{"formula": "CsAcMo2O8", "sg": "P-3m1, trigonal", "xc": "HSE", "computed band gap [eV]": 6.04}
{"formula": "YRuGe", "sg": "P-62m, hexagonal", "xc": "r²SCAN", "computed band gap [eV]": 0.00}
{"formula": "Li2MnTe2", "sg": "P-42m, tetragonal", "xc": "r²SCAN", "computed band gap [eV]": 1.76}
{"formula": "Mg3OsH6", "sg": "Amm2, orthorhombic", "xc": "HSE", "computed band gap [eV]": 1.97}
{"formula": "KYCl4", "sg": "P2/c, monoclinic", "xc": "r²SCAN0", "computed band gap [eV]": 7.54}
{"formula": "Rb2AgSbCl6", "sg": "Fm-3m", "xc": "HSE", "computed band gap [eV]": 2.10}
{"formula": "Li7MgN3", "sg": "Amm2, orthorhombic", "xc": "r²SCAN", "computed band gap [eV]": 0.98}
{"formula": "VW2Os", "sg": "P42/mmc, tetragonal", "xc": "r²SCAN", "computed band gap [eV]": 0.00}
{"formula": "Sr2BiTaO6", "sg": "R3, rhombohedral", "xc": "DD-r²SCANH with spin-orbit coupling", "computed band gap [eV]": 4.20}
{"formula": "Ag3PS4", "sg": "Pmn21, orthorhombic", "xc": "r²SCAN+D4", "computed band gap [eV]": 1.64, "measured": "optical gap 2.43 eV (at room temperature, by diffuse reflectance)"}
{"formula": "Ho3ScS6", "sg": "R3, rhombohedral", "xc": "HSE", "remark": "4f levels left out", "computed band gap [eV]": 3.10}
{"formula": "wolframite InTaO4", "sg": "P2/c", "xc": "an optimally tuned hybrid with spin-orbit coupling", "computed band gap [eV]": 5.94}